{"compound": "Si5CGe4", "space_group": "R3m", "system": "-3% uniaxial strain along [0001]", "method": "r²SCAN", "density of states N(E) averaged over approximately E_F ± 0.2 eV [states/eV per atom]": 0.052, "ΔE vs. the undeformed cell [meV atom⁻¹]": 11.57, "uniaxial stress σ (positive in tension) [GPa]": -6.470}
{"compound": "SnSTe", "space_group": "#216", "method": "PET-OMAD-S (machine-learned potential)", "lowest zone-center optical phonon frequency (negative if imaginary) [cm-1]": 40.09}
{"compound": "In2NdLaO2", "space_group": "#74", "method": "HSE06", "density of states N(E) averaged over approximately E_F ± 0.4 eV [states/eV per atom]": 0.340, "spin polarisation in the vicinity of the Fermi level [%]": -2.28, "largest local magnetic moment (spin contribution) [μB]": 2.877}
{"compound": "Ti3Cr2", "space_group": "R-3m", "method": "r²SCAN", "lowest zone-center optical phonon frequency (negative if imaginary) [cm-1]": 158.8}
{"compound": "In3Sc2YSe6", "space_group": "#12", "method": "r²SCAN", "atomic volume [Å³ per atom]": 26.5}
{"compound": "alpha-Sn", "system": "(110) plane strained biaxially by -0.5%", "method": "mBEEF", "computed energy gap [eV]": 0.00, "expt.": "unstrained Sn (Fd-3m): band gap 0 eV (at an unstated temperature)"}
{"compound": "GaCd2NaSe3S", "space_group": "#8", "method": "r²SCAN", "mean high-frequency relative permittivity": 5.471, "directionally averaged long-wavelength refractive index": 2.339}
{"compound": "Ca2Pd2Li", "space_group": "Immm", "method": "r²SCAN", "ΔE_f [eV atom⁻¹]": -0.60}
{"compound": "Mg5OSe4", "space_group": "#119", "method": "optB86b-vdW", "remark": "doubtful: it includes the strain energy of another functional's geometry", "ΔE_f [eV atom⁻¹]": -1.51}
{"compound": "ordered CdS0.4Se0.6", "space_group": "#44", "method": "PBEsol", "lowest zone-center optical phonon frequency (negative if imaginary) [cm-1]": 34.20}
{"compound": "PbSnLi2Br6", "space_group": "#6", "method": "r²SCAN", "electron effective mass [m0]": 0.59}
{"compound": "Zr2Se", "space_group": "#164", "method": "SevenNet-l3i5 (machine-learned potential)", "ΔE_f [eV atom⁻¹]": -0.84}
{"compound": "rhombohedral CuLaO3", "method": "HSE06", "density of states N(E) averaged over approximately E_F ± 0.4 eV [states/eV per atom]": 0.184}
{"compound": "Ga7AlSb8", "space_group": "R3m", "method": "r²SCAN", "ΔE_f [eV atom⁻¹]": -0.23}
{"compound": "tetragonal zircon VBiO4", "method": "PBEsol", "ΔE_f [eV atom⁻¹]": -2.02}
{"compound": "bismuthinite (Bi2S3)", "system": "ε_biax = +1.5% in the (100) plane, all other strains zero", "method": "r²SCAN+D3(BJ)", "computed energy gap [eV]": 1.67, "expt.": "unstrained Bi2S3 (Pnma): band gap 1.3 eV (direct)"}